Simulation summary

At the PET-OMat-S (machine-learned potential) level, Sb3GaN2As2 in Cmm2, no. 35 (on the lattice of In3GaN2As2) (remark: without LO-TO splitting) shows a highest optical phonon frequency at Γ of 569 1/cm.
At the DFT-PBEsol level, HfVSn in I4/mmm, no. 139 shows a formation energy from the elements of -0.23 eV per atom.
According to PET-MAD-S 1.6 (machine-learned potential), W6SiAs in Pm-3, no. 200 has a longitudinal wave speed cL in a polycrystal of 4.986 km s⁻¹, a S-wave velocity of the polycrystalline material of 2.787 km s⁻¹ and a Debye temperature (elastic) of 374.6 K.
According to SOGGA11, Ge2SSe3 in P-3m1, no. 164 (remark: doubtful: it includes the strain energy of another functional's geometry) has a formation energy from the elements of -0.06 eV per atom.
At the DFT-PBEsol level, ScNi4Pb in Cmmm, no. 65 (on the lattice of ScNi4Ga) shows a calculated band gap Eg of 0.00 eV.
According to DFT-PBEsol, TaW in P4/nmm, no. 129 has a V/N of 16.6 Å3/atom.
At the DFT (r2SCAN) level, HfTa2Pt2S10 in C2/m, no. 12 (+1.5% biaxial strain in the (100) plane) shows a density of states N(E) averaged over approximately EF ± 0.4 eV of 0.312 states/eV per atom.
According to DFT-PBEsol, Cd3Hg2SeTe4 in R3m, no. 160 has a C44 of 12.08 GPa, a ν_VRH of 0.354, a longitudinal wave speed cL in a polycrystal of 3.039 km s⁻¹, a S-wave velocity of the polycrystalline material of 1.446 km s⁻¹ and a Debye temperature (elastic) of 150.8 K.
At the WC level, TlGa2AlAs4 in I-42m, no. 121 (remark: doubtful: the gap is so narrow that the bands may be crossed or inverted) shows a calculated smallest valence-to-conduction band gap at the same k-point of 0.097 eV.
At the DFT-PBEsol level, CaSnSe2 in R-3m, no. 166 (remark: without LO-TO splitting) shows a highest optical phonon frequency at Γ of 204 1/cm.
According to PET-OMat-S (machine-learned potential), Al2NP in R3m, no. 160 (remark: doubtful: it includes the strain energy of another functional's geometry) has a formation energy from the elements of -0.69 eV per atom.
According to r2SCAN+D3(BJ), HfSn3O8 in Pmmm, no. 47 has a V/N of 12.1 Å3/atom.
At the r2SCAN+rVV10 level, SnBi4S7 in P-3m1 (-1.2% uniaxial strain along [11-20]) shows a V/N of 25.7 Å3/atom.
At the HSE06+BSE level, rock-salt MgO (+2.4% biaxial strain in the (110) plane) shows a refractive index at 589 nm including excitonic effects of 1.869. Experiment gives unstrained MgO (Fm-3m) a refractive index of 1.735 (at 589 nm).
At the hybrid DFT (HSE06) level, RaSrSTe in R3m, no. 160 (+3% uniaxial strain along [0001]) shows a calculated smallest valence-to-conduction band gap at the same k-point of 2.875 eV.
At the DFT (LDA) level, Cu2ZnSnSe3Te in Cm, no. 8 (-1.2% biaxial strain in the (001) plane) shows a calculated band gap Eg of 0.00 eV.
At the hybrid DFT (HSE06) level, B2 FeSi (+2% biaxial strain in the (110) plane, other dimensions held) shows a lowest optical phonon frequency at Γ (imaginary shown as negative) of 266.5 1/cm.
According to MACE-MPA-0 (machine-learned potential), Ca4Ni in Pm-3m has a formation energy from the elements of -0.03 eV per atom.
According to hybrid DFT (HSE06), SrAu2MgSn in I-4m2, no. 119 has a density of states N(E) averaged over approximately EF ± 0.2 eV of 0.436 states/eV per atom, a G_VRH of 21.13 GPa, an aggregate Young's modulus Y (VRH) of 56.99 GPa, a C11 of 94.75 GPa, a C12 of 33.14 GPa and a C13 of 55.55 GPa.
At the rVV10 level, beta-V2O5 in P2_1/m, no. 11 (+2.4% uniaxial strain along [100], other dimensions held) shows an energy relative to the unstrained structure of 3.090 meV atom⁻¹ and a uniaxial stress (+ tensile, − compressive) of 3.264 GPa.
At the WC level, SrY2Al9 in R-3m, no. 166 (on the lattice of LaY2Al9) shows a density of states N(E) averaged over approximately EF ± 0.4 eV of 0.466 states/eV per atom.
According to rVV10, BF2 in P2_1/c, no. 14 (at 2 GPa) has a calculated band gap Eg of 4.83 eV.
According to SevenNet-l3i5+D3(BJ) (machine-learned potential), Mg2CdHgTe4 in P3m1, no. 156 (+2% biaxial strain in the (0001) plane, other dimensions held) (remark: without LO-TO splitting) has a highest optical phonon frequency at Γ of 227 1/cm.
According to DFT (r2SCAN), MnPdNi2 in C2/m, no. 12 has a lattice parameter along the a axis of 5.224 angstrom, a lattice parameter b of 5.228 angstrom, a c lattice constant of 3.653 angstrom, a density ρ of 9.278 g/cc, a nearest-neighbor distance averaged over all atoms of 2.598 angstrom and an average distance from Pd to its 12 nearest neighbors of 2.603 angstrom.